DFT results

When orthorhombic NbO$_{6}$Pb$_{2}$Sc (No. 25) is calculated with MACE-MPA-0 (machine-learned potential), the volume is 14.5 Å^3/atom. When Heusler MnRh$_{2}$Sn (No. 225) is calculated with PET-OMat-S (machine-learned potential), the volume is 15.6 Å^3/atom. As measured, it has a volume of 15.20 Å³/atom (diffraction). We ran SevenNet-l3i5+D3(BJ) (machine-learned potential) on orthorhombic AlHf$_{2}$O$_{2}$RbS$_{4}$ (No. 65) and found that its volume is 20.4 Å^3/atom. When Zn2SeS (P-4m2) is calculated with rSCAN, the volume is 21.0 Å^3/atom. When Ca10ZnCdO12 (C2/m) is calculated with revPBE+D3(BJ), the volume is 13.4 Å^3/atom. We ran DFT-PBEsol on orthorhombic AsGaInP (No. 26) and found that its volume is 23.9 Å^3/atom. We ran rev-vdW-DF2 on WMoVS6 (Cm) and found that its volume is 17.4 Å^3/atom. We ran revPBE on tetragonal Ge$_{2}$HfO$_{8}$Zr (No. 82) and found that its volume is 10.9 Å^3/atom. When rhombohedral BiIn$_{2}$P (No. 160) is calculated with PET-MAD-S 1.6 (machine-learned potential), the volume is 31.6 Å^3/atom. When CuInTe2 (I-42d) is calculated with RPBE, the volume is 33.5 Å^3/atom. In the lab, it shows a volume of 29.33 Å³/atom (diffraction). When AgB (P63/mmc) is calculated with DFT (r2SCAN), the volume is 12.9 Å^3/atom. When ScSbSeTe2 (R3m) is calculated with PET-MAD-S 1.6+D3(BJ) (machine-learned potential), the volume is 29.0 Å^3/atom.